Computed values

PBE0 gives gallium incorporated on the germanium sublattice in SnGeSiN$_{4}$ (Imma) (substituted fraction x = 1/4) a calculated largest gap near E$_{F}$ of 2.493 eV, a calculated gap between the highest occupied and lowest unoccupied levels of 0.000 eV, a net spin magnetic moment per cell of 1 μB and a maximum spin magnetic moment on a single atom of 0.116 μB.
GGA-PBEsol predicts that the (010) facet of RhCo$_{4}$ (Immm) (thickness t = 3.5 Å) has a density of states N(E) averaged over approximately E$_{F}$ ± 0.2 eV of 1.403 states/eV per atom, a DOS spin polarization near E$_{F}$ of -53.84 % and a maximum spin magnetic moment on a single atom of 1.838 μB.
revPBE predicts that the (11$\bar{2}$0) facet of CaGaGeH (P3m1) (thickness t = 10.4 Å) has an IP of 4.03 eV.
GGA-PBEsol gives the (10$\bar{1}$0) facet of hexagonal nickel(II) selenide (thickness t = 12.7 Å) an E$_{vac}$ − E$_{F}$ of 5.08 eV.
WC predicts that CoAg (R$\bar{3}$m) (remark: doubtful: it includes the strain energy of another functional's geometry) has an E$_{f}$ of 0.49 eV atom⁻¹.
r2SCAN+rVV10 predicts that a two-dimensional (2D) nanosheet of AgInI$_{4}$ (P2/m) (2-layer-thick film) has an electron affinity χ of 4.98 eV.
GGA-PBEsol predicts that the (001) facet of B1 strontia (thickness t = 13.0 Å) (remark: doubtful: it includes the strain energy of another functional's geometry) has a γ$_{surf}$ of 0.60 J/m².
GGA-PBEsol gives a neutral sulfur-site vacancy in CdZn$_{3}$S$_{2}$Se$_{2}$ (Cmm2) (cell size N$_{atoms}$ = 32) a calculated largest gap near E$_{F}$ of 1.714 eV and a calculated gap between the highest occupied and lowest unoccupied levels of 1.714 eV.
GGA-PBE gives Se substituting for P (site 1 of 4) in In4GaP4As (Cm) (1 in 12) a cell parameter a of 7.325 Å, a lattice parameter b of 4.219 Å, a lattice parameter c of 17.30 Å, an average distance from the impurity site to the 4 nearest atoms of 2.750 Å and an atomic volume change ΔΩ/Ω$_{0}$ of 2.052 %.
MACE-MPA-0 (machine-learned potential) gives a neutral nitrogen-site vacancy (site 8 of 8) in SnGe$_{2}$Si$_{3}$N$_{8}$ (Pm) (supercell size: 28 atoms, reference: pure elements) a formation energy E$_{f}$ of 4.44 eV.
AM05 gives the (11$\bar{2}$0) facet of Cd$_{3}$Zn$_{2}$S$_{3}$Se$_{2}$ (R3m) (thickness t = 4.0 Å) (remark: doubtful: it includes the strain energy of another functional's geometry) a γ$_{surf}$ of 0.29 J/m².
GGA-PBE gives BiSbSTe$_{2}$ (C2/m) an electron effective mass m* of 0.16 m₀.
r2SCAN+D3(BJ) gives Sc$_{4}$Sb$_{3}$AsSe$_{8}$Te$_{4}$ (R3m) an electron effective mass m* of 0.44 m₀.
GGA-PBEsol predicts that Y$_{3}$In$_{2}$Al$_{2}$GaN$_{8}$ (Cm) has a cell parameter a of 21.09 Å, a lattice parameter b of 3.214 Å and a lattice parameter c of 5.656 Å.
r²SCAN predicts that the (11$\bar{2}$0) facet of wurtzite SiGe (P6$_{3}$mc) (H-passivated thin film, t = 9.9 Å) has an IP of 4.77 eV.
GGA-PBEsol predicts that the (100) surface of SnGeSi (Ima2) (8.2 Å film, hydrogen-capped) has an IP of 4.47 eV.
PET-OMat-S (machine-learned potential) gives In₃TeSeS (P3m1) an arithmetic mean of the Voigt and Reuss shear moduli of 14.87 GPa, a Young's modulus E in the Hill approximation of 39.78 GPa, an elastic stiffness c11 of 65.78 GPa, an elastic stiffness c12 of 32.75 GPa, an elastic stiffness c13 of 32.84 GPa and an elastic stiffness c33 of 45.64 GPa.
HSE gives CdZn2S3 (P3m1) a calculated largest gap near E$_{F}$ of 2.538 eV and a calculated gap between the highest occupied and lowest unoccupied levels of 2.538 eV.
Experimentally, undoped PbSe (Fm-3m) has a band gap of 0.27 eV (powder, diffuse reflectance). mBJ predicts that a neutral lead antisite on the selenium site in rock-salt lead(II) selenide (cell size N$_{atoms}$ = 32) has a calculated largest gap near E$_{F}$ of 0.528 eV and a calculated gap between the highest occupied and lowest unoccupied levels of 0.000 eV.
WC predicts that aluminum incorporated on the silicon sublattice (next to 2 Ge and 6 Pt) in Pt$_{2}$GeSi (Pm) (with 25% aluminum) has a density of states N(E) averaged over approximately E$_{F}$ ± 0.4 eV of 0.247 states/eV per atom.
HSEsol predicts that a (001)-cut slab of indium monoiodide (thickness ≈ 12 Å, Au substituted for the outermost In) has a calculated band gap E$_{g}$ of 1.67 eV.
GGA-PBEsol gives the (001) surface of orthorhombic NiGe (Pnma) (5.7 Å film) a γ$_{surf}$ of 1.56 J/m².
PBEsol+D3(BJ) predicts that a two-dimensional (2D) nanosheet of Al$_{2}$SeS (P6$_{3}$mc) (2-layer-thick film) has an energy of cleavage of 0.43 J/m².
LDA gives the (11$\bar{2}$0) facet of Ge$_{5}$Si$_{2}$C$_{3}$ (R3m) (thickness t = 6.9 Å) an IP of 4.72 eV.
GGA-PBEsol gives the (010) surface of Pb4SSeTe2 (C2/m) (11.0 Å film) an average distance from each atom to its closest neighbor of 2.939 Å, a slab thickness d between the centres of the outermost atoms of 8.994 Å and a shortest interatomic distance d$_{min}$ of 2.786 Å.
PET-OMat-S (machine-learned potential) gives titanium incorporated on the niobium sublattice in niobium monophosphide (I4$_{1}$md) (substituted fraction x = 1/18) a ΔE$_{sub}$ of -0.21 eV.
GGA-PBEsol predicts that magnesium incorporated on the lithium sublattice (next to 4 As, 4 Fe and 1 P) in Li$_{2}$Fe$_{2}$PAs (P4mm) (with 12.5% magnesium) has a cell parameter a of 3.729 Å, a lattice parameter c of 5.932 Å, an average distance from the impurity site to the 9 nearest atoms of 2.761 Å and an atomic volume change ΔΩ/Ω$_{0}$ of 0.542 %.
GGA-PBE predicts that tantalum monophosphide (P$\bar{6}$m2) has a density of states N(E) averaged over approximately E$_{F}$ ± 0.4 eV of 0.186 states/eV per atom.
MACE-MPA-0 (machine-learned potential) gives Sc3CuS3Te2 (P-62m) an average volume per atom of 33.2 Å³/atom.
PET-OMat-S (machine-learned potential) predicts that Sn$_{4}$SeS$_{7}$ (R3m) has a bulk modulus K of 37 GPa.
GGA-PBE gives indium incorporated on the cadmium sublattice in CdHgSeTe (P3m1) (substituted fraction x = 1/9) a ΔE$_{sub}$ of 0.22 eV.
GGA-PBE predicts that the (0001) facet of Tl$_{6}$TeO$_{6}$ (R$\bar{3}$) (thickness t = 11.2 Å) has an average distance from each atom to its closest neighbor of 2.165 Å, a slab thickness d between the centres of the outermost atoms of 11.69 Å and a shortest interatomic distance d$_{min}$ of 1.957 Å.